Simulation summary

PBEsol gives MoTi3Si4 (#47) (biaxial ε_∥ = -3%, (001) plane) a calculated band gap of 0.00 eV.
MS2 gives Pb5Se3Te2 (R-3m) (remark: doubtful: it includes the strain energy of another functional's geometry) a formation energy of -0.46 eV/atom.
PBEsol predicts that FrRb2Ag3Sb2 (R-3m) (remark: doubtful) has a static dielectric constant of 13.0.
In the lab, Fe0.5Ni0.5 (alloy, Fm-3m) shows a saturation moment per atom of 1.65 μB (magnetisation). HISS gives FeNi (#131) (initial structure: P42/mmc) a net magnetic moment of 1.88 μB/atom.
LAK gives Al5Ni2Ru3 (#10) (biaxial ε_∥ = +1.5%, (001) plane) a density of states within about 0.2 eV of the Fermi level of 0.223 states/eV per atom.
vdW-DF2 predicts that Cu2BaSi (#160) (remark: doubtful: it includes the strain energy of another functional's geometry) has a formation energy of -0.16 eV/atom.
SevenNet-l3i5 (machine-learned potential) gives PtNiSi2 (Pm) (+1.6% biaxial strain in the (001) plane, other dimensions held) an energy relative to the unstrained cell of 7.576 meV/atom and a mean in-plane stress, positive in tension of 5.328 GPa.
PBEsol gives InAu2Bi (Amm2) a volume of 23.5 Å³/atom.